Computed values

## CaCdO₂ [P6₃mc]
r2SCANh results
calculated band gap: 3.19 eV
expt.: Cd0.5Ca0.5O (alloy, Fm-3m): optical gap 2.83 eV

## Pt₂TeSe₃ [P3m1]
HSE06 results
calculated band gap: 0.42 eV

## defect chalcopyrite HgGa₂Te₄, start: r²SCAN
GW (G₀W₀@r2SCAN) results
calculated band gap: 1.70 eV

## brucite Mg(OH)₂
HSE06 results
calculated band gap: 6.28 eV

## B1 LaP
HSEsol results
calculated band gap: 0.00 eV

## LiSi₂N₃ [Cmc2₁]
DD-r2SCANH results
calculated band gap: 7.63 eV
expt.: optical gap 6.4 eV (the energy of exciton creation, at an unstated temperature, by diffuse reflectance)

## Na2CdO2 [Pbcn]
HSE06 results
calculated band gap: 2.39 eV

## LiVO₂F₂ [I4₁md]
HSE06 results
calculated band gap: 4.54 eV

## NaLiAl₂Se₄ [Amm2]
HSEsol results
calculated band gap: 2.34 eV

## VBr3 [C2/c]
r2SCAN+U+rVV10 results
calculated band gap: 1.36 eV

## BaRu₂P₂ [I4/mmm]
r2SCAN results
calculated band gap: 0.00 eV

## ErV₂B₆ [P6/mmm]
PBE results
remark: 4f levels left out
calculated band gap: 0.00 eV

## Mg₂RhH₅ [P4/nmm]
HSE06 results
calculated band gap: 1.29 eV

## Cu₂ZnSiS₄ [Pmn2₁]
r2SCAN results
calculated band gap: 1.79 eV
expt.: band gap 2.99 eV (wurtz-stannite, indirect, E perpendicular to c, extrapolated to 0 K)

## KMn₂O₄ [P2₁/m]
r2SCAN results
calculated band gap: 0.51 eV

## Rb₂CeCl₆ [P3̄m1]
DD-r2SCANH with spin-orbit coupling results
calculated band gap: 4.62 eV

## CaCN2 [R-3m]
HSE06 results
calculated band gap: 4.77 eV

## wurtzite LiF
HSE06 results
calculated band gap: 9.96 eV
expt.: LiF (NaCl structure, Fm-3m): band gap 13.6 eV

## ReGeAs [C2/m]
r2SCAN results
calculated band gap: 0.00 eV

## Y₄N₂SeS₂ [C2/m]
r2SCAN results
calculated band gap: 1.72 eV

## AuBr [P4₂/ncm]
HSE06 results
calculated band gap: 2.53 eV

## RbTlSe [C2/m]
HSE06 results
calculated band gap: 1.80 eV

## Sc₃Zr₁₅In₂ [Pm]
r2SCAN results
calculated band gap: 0.00 eV

## Sr₃H₅ [P6₃/mcm]
r2SCAN results
calculated band gap: 0.00 eV